Y4CS3 (space group No. 139), substitutional I on the S site (I_S) (site 1 of 2), 1-in-12 replacement; r²SCAN-L; density of electronic states g(E) within roughly 0.4 eV on either side of the Fermi level: 0.332 states/eV per atom
Fe2Mn (space group P-3m1); PET-OMat-S (machine-learned potential); VRH shear modulus G: 75.38 GPa; VRH Young's modulus: 199.3 GPa; C11: 328.7 GPa; C12: 136.7 GPa; C13: 106.2 GPa; C33: 324.8 GPa
BaAgGa3 (space group I4mm), (100) surface, 6.7 Å film; DFT (r2SCAN); average distance from each atom to its closest neighbor: 2.775 angstrom; geometric slab thickness excluding atomic radii: 4.796 angstrom; minimum distance between any two atoms: 2.535 angstrom
Fe2Rh8Zn2Sn3Pb (space group No. 139); MACE-MPA-0 (machine-learned potential); enthalpy of formation: -0.31 eV/atom
Mg2CuNiGe2 (space group No. 72); DFT (r2SCAN); density of electronic states g(E) within roughly 0.4 eV on either side of the Fermi level: 0.432 states/eV per atom
BaSbGaS4 (space group P21/m); DFT-LDA; calculated widest gap in the density of states around EF: 1.860 eV; calculated energy gap between occupied and unoccupied states: 1.860 eV
tetragonal LaVO4 (space group I41/amd), Li substituting for V, 1 in 6; hybrid DFT (HSE06) (remark: doubtful); calculated widest gap in the density of states around EF: 2.338 eV [measured: undoped LaVO4 (monoclinic monazite, P21/c): band gap = 3.5 eV (powder)]
Mg3Y2Co2 (space group No. 65); DFT (PBEsol); unit-cell parameter a: 3.725 angstrom; unit cell dimension b: 20.95 angstrom; c-axis lattice parameter: 3.763 angstrom; volumetric mass density: 4.169 g/cm3; average distance from each atom to its closest neighbor: 2.706 angstrom; minimum distance between any two atoms: 2.278 angstrom
Mg3HgTe4 (space group No. 215), substitutional Ga on the Hg site (Ga_Hg), 1-in-4 replacement; SOGGA11; substitution energy E_sub: 0.84 eV
Ga2AlAs3 (space group No. 9), substitutional Sn on the As site (Sn_As) (site 3 of 3), 1-in-24 replacement; hybrid DFT (HSE06); calculated widest gap in the density of states around EF: 1.267 eV; calculated energy gap between occupied and unoccupied states: 0.000 eV
NiBi4 (space group No. 125); hybrid DFT (HSE06); density of electronic states g(E) within roughly 0.2 eV on either side of the Fermi level: 0.376 states/eV per atom
ScInLa2Se6 (space group No. 6); DFT (r2SCAN); mh* (harmonic average over directions): 0.521 m₀
Ti2NbGe2 (space group No. 127), (1 0 0) slab, t_film = 6.8 Å; DFT (PBEsol); density of electronic states g(E) within roughly 0.2 eV on either side of the Fermi level: 1.077 states/eV per atom
Sr2CN2F2 (space group P-3m1), (11-20) surface, 10.0 Å film; HISS; ionization potential: 5.04 eV
Hf3Te (space group No. 82), (1 1 0) slab, t_film = 7.9 Å; DFT (r2SCAN); surface formation energy: 1.13 J m-2
Nb2W3MoC6 (space group Pmm2), neutral Mo vacancy, 48-atom cell; DFT (r2SCAN); density of electronic states g(E) within roughly 0.4 eV on either side of the Fermi level: 0.390 states/eV per atom
Ta4C5 (space group No. 87); PET-OMat-S (machine-learned potential); enthalpy of formation: -0.23 eV/atom
Ca4GeS5 (space group No. 79); HLE16; mh* (harmonic average over directions): 1.148 m₀
BaPd2Ga (space group No. 194), (10-10) slab, t_film = 11.4 Å; hybrid DFT (HSE06); calculated Eg: 0.00 eV
Cd3Hg3S4Te2 (space group No. 156), neutral S vacancy defect (Vac_S) (site 1 of 4), supercell size: 48 atoms; DFT (r2SCAN); average outward relaxation of the first-neighbor shell around the defect: -0.264 angstrom; largest displacement magnitude among host-lattice atoms: 0.850 angstrom
TiNbGe (space group No. 189); DFT (r2SCAN); unit-cell parameter a: 6.889 angstrom; c-axis lattice parameter: 3.602 angstrom; volumetric mass density: 7.181 g/cm3; average distance from each atom to its closest neighbor: 2.613 angstrom; minimum distance between any two atoms: 2.515 angstrom
Sr2As3P3 (space group No. 8); DFT-LDA; density of electronic states g(E) within roughly 0.4 eV on either side of the Fermi level: 0.120 states/eV per atom; mixing enthalpy with respect to C2/m SrP3 and C2/m SrAs3: 32.88 meV per atom
Sr2AgGe2 (space group No. 12), neutral Ge interstitial (Ge_i), supercell size: 30 atoms; DFT (PBEsol); largest displacement magnitude among host-lattice atoms: 0.455 angstrom
Ru9Zn7Sb8 (space group No. 225), substitutional Sn on the Sb site (Sn_Sb) (4-fold site), 1-in-8 replacement; PET-MAD-S 1.6 (machine-learned potential); substitution energy E_sub: 0.31 eV